formula	space group	system	theory	remark	result	experimental value
BaAlGe	P63/mmc	neutral Ge vacancy, 48-atom cell	r2SCAN	-	average DOS within approximately ±0.4 eV of the Fermi level 0.494 states/eV per atom	-
Ti4RhCo	P4/mmm	(101) surface plane, 11.4 Å film	r2SCAN	-	surface formation energy 2.5 J m-2	-
In5GaP2Sb4	Pmm2	point defect Mg_In (site 4 of 5), 1 in 10	HSE06	doubtful: the cell isn't fully relaxed	substitutional energy 0.3 eV	-
Cd2HgS2Se	Cmc21	-	r2SCAN+SOC	doubtful: it includes the strain energy of another functional's geometry	ΔEf -0.6 eV per atom	-
U2PtC2	I4/mmm	neutral point defect V_U, 25-atom cell, from the pure elements	r2SCAN	doubtful	formation energy 4.6 eV	-
Ti3Mo3Al2	R32	-	r2SCAN+SOC	doubtful: it includes the strain energy of another functional's geometry	ΔEf -0.3 eV per atom	-
ZrCd	P4/nmm	(110) surface plane, 8.7 Å film	HSE06	-	electron work function 3.6 eV	-
silver aluminum diselenide	P42/m	(101) surface plane, 8.6 Å film	HSE06	-	computed band gap Eg 3.4 eV	bulk AgAlSe2 (I-42d): band gap = 2.55 eV
CsCl-type LaAg	Pm-3m	-	PBEsol+D3(BJ)	-	average DOS within approximately ±0.2 eV of the Fermi level 1.107 states/eV per atom; Fermi-surface average of vF 4.424 10⁵ m/s	-
Ti2TaSn	P4/mmm	-	r2SCAN	-	lattice parameter along the a axis 3.423 Å; cell length c 6.188 Å	-
TiTaSn	-	(001)-oriented slab, about 7 Å thick, with Al for the outermost Sn	PBEsol+DMFT	-	maximum dynamically screened moment of a d shell in the paramagnetic state 0.365 μ_B; largest instantaneous d-electron local moment 1.685 μ_B; QP mass enhancement 1.172	-
strontium dicarbide	C2/m	-	HSE12s	-	computed band gap Eg 3.8 eV	-
BaCu2O2	I41/amd	-	r2SCAN	-	volume per atom 16 A^3/atom	volume = 16.48 Å³/atom (diffraction)
orthorhombic lanthanum cuprate	-	point defect Ba_La, 1 in 8	r2SCAN	doubtful: a missing or small moment may come from starting with too little spin, or none	average DOS within approximately ±0.4 eV of the Fermi level 0.158 states/eV per atom	-
CaLaFe2O6	R32	neutral point defect La_Ca, 40-atom cell, from the pure elements	PBEsol	doubtful	formation energy -1.8 eV	-
Mg4Zn3	P63/m	(10-11) surface, 7.7 Å film	r2SCAN	-	mean distance to the closest neighbouring atom 2.672 Å; geometric slab thickness excluding atomic radii 7.007 Å; minimum interatomic distance 2.540 Å	-
LaPt3B	P4mm	Au substituting for Pt (9-fold site), 8.33% Au	r2SCAN	-	average DOS within approximately ±0.4 eV of the Fermi level 0.328 states/eV per atom	-
LiScC2O6	R-3	point defect B_C, 1 in 8	SCAN+rVV10	-	computed widest gap in the density of states around EF 4.229 eV; computed E_gap (HOMO-LUMO) 0.263 eV	-
Si2Te	-	Cl substituting for Te in a sheet, 1 in 8	r2SCAN	doubtful	electron work function 4.1 eV	-
HfFe2Ge	Fm-3m	-	r2SCAN0	-	computed widest gap in the density of states around EF 2.807 eV; computed E_gap (HOMO-LUMO) 2.807 eV	-
Sr2Pd4SnSb3	P-4m2	-	HSE06	-	average DOS within approximately ±0.4 eV of the Fermi level 0.396 states/eV per atom	-
Hf5ZrRu6	Cmmm	(010) surface plane, 13.6 Å film	PBEsol	-	average DOS within approximately ±0.2 eV of the Fermi level 0.534 states/eV per atom	-
SrPt4Sb6	C2/c	-	r2SCAN	-	lattice parameter along the a axis 9.290 Å; b 8.952 Å; cell length c 12.99 Å; density ρ 9.829 g/cc; mean distance to the closest neighbouring atom 2.677 Å; ∠(a, c) of the conventional cell 91.43 °	-
InGaNAs	Cm	(010) surface, 9.2 Å film	rev-vdW-DF2	doubtful: the gap is so narrow that the bands may be crossed or inverted	computed direct gap Eg,dir 0.227 eV	-